Relaxed structures from a DFT study of Ti on Ge's site in GeTe (R3m)

They can include metastable forms and reference structures, such as a clean host or a free molecule. Learned potentials proposed many of the starting structures, and made any amorphous part.

A periodic cell (Ge24Te25Ti, charge -4, net moment 2 μB), relaxed in r2SCAN+rVV10 with forces of up to 0.11 eV/Å left:
50
Lattice="0 0 -10.8076 10.4285 6.0209 -3.6025 0 -12.0418 -3.6025" pbc="T T T"
Ge 8.42 -4.809 -14.561
Te 4.153 -9.629 -12.874
Te 6.196 -6.072 -12.861
Te 8.35 -2.39 -12.901
Te 6.192 1.226 -12.856
Te 10.392 1.186 -12.887
Te 2.007 -6.025 -12.85
Te 4.111 -2.398 -12.845
Te 8.427 4.843 -12.811
Te 0.068 -9.76 -12.652
Ge 4.208 -7.186 -10.99
Ge 0.028 -7.139 -10.979
Ge 6.146 -3.519 -10.971
Ge 8.35 -0.005 -11.004
Ge 2.177 -3.591 -10.915
Ge 4.277 0.004 -10.942
Ge 6.204 3.568 -10.85
Te 8.449 -4.915 -9.85
Te 2.136 -8.412 -9.339
Te 6.227 -8.412 -9.257
Te 4.195 -4.773 -9.29
Te 2.055 -1.201 -9.253
Te 6.187 -1.222 -9.291
Te 10.401 -1.214 -9.319
Te 8.28 2.304 -9.302
Ge 8.468 4.703 -7.572
Ge 0.13 -9.574 -7.491
Ti 9.857 -5.594 -7.529
Ge 8.55 -3.317 -7.42
Ge 0.166 -2.371 -7.411
Ge 4.126 -2.378 -7.397
Ge 2.151 1.176 -7.294
Ge 10.419 1.223 -7.282
Ge 6.301 1.279 -7.29
Ge 2.009 -6.031 -7.225
Ge 6.933 -5.602 -7.229
Te 0.051 -0.063 -5.692
Te 4.113 -7.226 -5.6
Te 2.044 -3.623 -5.621
Te 4.174 -0.007 -5.57
Te 8.325 0.04 -5.586
Te 10.349 3.671 -5.589
Te 1.824 -10.855 -5.526
Te 6.14 -3.594 -5.427
Ge 2.224 -8.324 -3.869
Ge 4.315 2.491 -3.904
Ge 4.241 -4.799 -3.77
Ge 8.341 2.291 -3.842
Ge 6.32 -1.155 -3.745
Ge 2.06 -1.159 -3.633
